triclinic Bi2I5Br (space group P1, no. 1) by rVV10 -> hole effective mass m_h* harmonically averaged over directions 1.078 mₑ, Hill shear modulus 6.83 GPa, VRH-averaged elastic modulus E 17.60 GPa, max. Γ phonon freq. (computed cell) 136.3 cm-1, mixing energy relative to BiBr3 and BiI3 in the R-3 structure 3.084 meV atom⁻¹, ν (Hill average) 0.289
cubic BaPdSn (space group P2_13, no. 198), (001) face, 14.2 Å thick film by BEEF-vdW -> work function 3.52 eV
Mg3MoN4 (space group Pmn21) by B1WC -> calculated maximum gap around the Fermi energy 4.266 eV, calculated electronic gap between occupied and empty levels 4.266 eV
Rh4CoNi4 (space group I4/mmm) by LDA -> density of states N(E) averaged over approximately E_F ± 0.2 eV 1.495 states/eV per atom, DOS spin polarization near E_F -6.76 %, highest spin moment of any atom 1.648 μ_B
tetragonal In3S4 (space group I4_1/amd, no. 141), ruthenium dopant on an indium site (Ru_In) (6-fold site), 1/12 substitution by PBEsol+DMFT -> largest long-lived d-shell local moment in the paramagnetic state 0.038 μ_B, largest instantaneous d-shell magnetic moment 1.306 μ_B
CaAu2In2, film, in (100) orientation,, film thickness ~9 Å, plane indexed on the ordered lattice, Si replacing the outermost In atoms by HSE06 -> work function 3.65 eV
V5Mo (space group P-3m1) by HSEsol -> density of states N(E) averaged over approximately E_F ± 0.4 eV 0.933 states/eV per atom
tetragonal Rb3IrO4 (space group I4/mmm, no. 139), rhodium dopant on an iridium site (Rh_Ir), 1/4 substitution by HSE06 -> calculated electronic gap between occupied and empty levels 1.103 eV, total spin magnetic moment of the cell 8 μ_B, highest spin moment of any atom 0.845 μ_B
orthorhombic Ir4CuGa3 (space group Fmmm, no. 69) by r2SCAN-L -> density of states N(E) averaged over approximately E_F ± 0.4 eV 0.361 states/eV per atom
Sc6Ir5Pt (space group Cmmm), (010) surface, 6.6 Å film by r2SCAN+SOC -> work function 4.23 eV
cubic RbK2P (space group Fm-3m, no. 225), (110) face, 11.2 Å thick film by HSE06 -> mean nearest-neighbour (NN) spacing 3.382 Å, separation of the film's two opposite outermost atomic planes 9.353 Å, shortest interatomic contact 3.320 Å
cubic Ba2LuSbO6 (space group Fm-3m, no. 225) by r²SCAN -> calculated maximum gap around the Fermi energy 4.400 eV, calculated electronic gap between occupied and empty levels 4.400 eV
orthorhombic HfTi3Pt6Ni6 (space group Fmm2, no. 42) by MACE-MPA-0 (machine-learned potential) -> isotropic aggregate V_S 2.812 km/s, θ_D from elastic constants 388.3 K
ZrNbGa (space group P4/nmm), (100) surface, 7.6 Å film by optB88-vdW -> density of states N(E) averaged over approximately E_F ± 0.2 eV 0.965 states/eV per atom
orthorhombic LiMgInO3 (space group Imm2, no. 44) by B3PW91 -> calculated maximum gap around the Fermi energy 4.464 eV, calculated electronic gap between occupied and empty levels 4.464 eV
Ti3MoIr2 (space group Cmmm), (100) surface, 10.9 Å film by PBEsol -> work function 4.69 eV
rhombohedral MgCN2 (space group R-3m, no. 166), germanium dopant on a nitrogen site (Ge_N), 1/32 substitution by DSH -> calculated electronic gap between occupied and empty levels 2.363 eV, total spin magnetic moment of the cell 1 μ_B, highest spin moment of any atom 0.330 μ_B
rhombohedral HfGe2Si3N8 (space group R-3m, no. 166), tin dopant on a silicon site (Sn_Si), 1/6 substitution by BEEF-vdW -> calculated maximum gap around the Fermi energy 1.122 eV, calculated electronic gap between occupied and empty levels 1.122 eV
monoclinic InB2NSb2 (space group Cm, no. 8) by PBEsol -> cell volume per atom 17.4 Å3/atom
orthorhombic Pt3Ir2Al (space group Cmmm, no. 65) by r2SCAN+rVV10 (remark: doubtful: it includes the strain energy of another functional's geometry) -> ΔE_f -0.27 eV/atom
rhombohedral BaAu2Sn (space group R-3m, no. 166), (10-10) face, 8.2 Å thick film by r²SCAN -> surface formation energy 0.60 J/m^2
tetragonal YPt2Cu2 (space group I4/mmm, no. 139), neutral platinum vacancy defect (Vac_Pt), 25-atom simulation cell by r2SCAN+SOC -> density of states N(E) averaged over approximately E_F ± 0.4 eV 0.338 states/eV per atom
orthorhombic GeO2 (space group Pna2_1, no. 33), (010) face, 7.2 Å thick film by HSEsol -> calculated minimum direct band gap 4.082 eV [measured: bulk GeO2 (rutile, P42/mnm): band gap 4.68 eV (10 K, optical absorption)]
tetragonal Nb4NiAs (space group P4/mcc, no. 124), (101) face, 7.8 Å thick film by HSE06 -> work function 4.06 eV